{"formula": "Pd4V3Ta", "sg": "I4mm", "xc": "PBEsol", "average volume per atom [Å³ per atom]": 14.5}
{"formula": "Mo3TiSe2Te6", "sg": "P3m1", "case": "uniaxial [1-100] strain of -2%", "xc": "r2SCAN+rVV10", "density of states N(E) averaged over approximately EF ± 0.4 eV [states/eV per atom]": 0.261, "energy difference ΔE with respect to the unstrained lattice [meV per atom]": 3.693, "σ_uniaxial (tensile > 0) [GPa]": -2.345}
{"formula": "SnSTe", "sg": "F-43m", "xc": "vdW-DF-C09", "remark": "doubtful: it includes the strain energy of another functional's geometry", "ΔHf [eV atom⁻¹]": -0.35}
{"formula": "RhLaSi", "sg": "P4/nmm", "xc": "PBEsol", "density of states N(E) averaged over approximately EF ± 0.2 eV [states/eV per atom]": 0.779, "G_Hill [GPa]": 38.42, "modulus of elasticity (Hill average) [GPa]": 96.12, "elastic stiffness coefficient c11 [GPa]": 160.0, "elastic stiffness coefficient c12 [GPa]": 69.15, "elastic stiffness coefficient c13 [GPa]": 42.89}
{"formula": "Al2Pd", "sg": "P-62m", "xc": "MACE-MPA-0 (machine-learned potential)", "average volume per atom [Å³ per atom]": 15.4}
{"formula": "AlIn2ScN4", "sg": "Amm2", "xc": "PBEsol", "Debye temperature from elastic wave velocities [K]": 455.8}
{"formula": "Ti2Nb2GeSi", "sg": "P4mm", "xc": "HSE06", "density of states N(E) averaged over approximately EF ± 0.2 eV [states/eV per atom]": 0.449, "G_Hill [GPa]": 75.06, "modulus of elasticity (Hill average) [GPa]": 197.2, "elastic stiffness coefficient c11 [GPa]": 246.0, "elastic stiffness coefficient c12 [GPa]": 170.9, "elastic stiffness coefficient c13 [GPa]": 99.18}
{"formula": "InAgRb2Br4", "sg": "P2/m", "xc": "HSE06", "calculated energy gap [eV]": 3.39}
{"formula": "Ag4Sn", "sg": "I4/m", "xc": "r2SCAN-L", "density of states N(E) averaged over approximately EF ± 0.4 eV [states/eV per atom]": 0.280}
{"formula": "MgAs2", "sg": "Pna2_1", "xc": "r²SCAN", "average volume per atom [Å³ per atom]": 26.9}
{"formula": "SnNaKF6", "sg": "P312", "case": "lattice fixed to that of KNaTiF6", "xc": "r²SCAN", "remark": "without LO-TO splitting", "maximum zone-center phonon frequency (no LO-TO splitting) [1/cm]": 571}
{"formula": "NbF4", "sg": "I4/mmm", "xc": "rVV10", "remark": "doubtful: it relaxed to a cell whose proportions differ from the given one's by over 8%", "density of states N(E) averaged over approximately EF ± 0.4 eV [states/eV per atom]": 0.646}
{"formula": "SnCaBa", "sg": "Pnma", "xc": "PBEsol", "average volume per atom [Å³ per atom]": 36.6}
{"formula": "SnAgMg", "sg": "P6_3/mmc", "xc": "HSE06", "remark": "doubtful: it relaxed to a cell whose proportions differ from the given one's by over 8%", "average volume per atom [Å³ per atom]": 21.8}
{"formula": "Hg3STeSe", "sg": "Cc", "xc": "Stillinger-Weber (force field)", "shear sound speed (polycrystalline) [km s⁻¹]": 1.495, "Debye temperature from elastic wave velocities [K]": 163.2}
{"formula": "NaPdPS4", "sg": "I4/mcm", "xc": "MACE-MPA-0 (machine-learned potential)", "average volume per atom [Å³ per atom]": 24.5, "observed": "volume 23.33 Å³/atom (diffraction)"}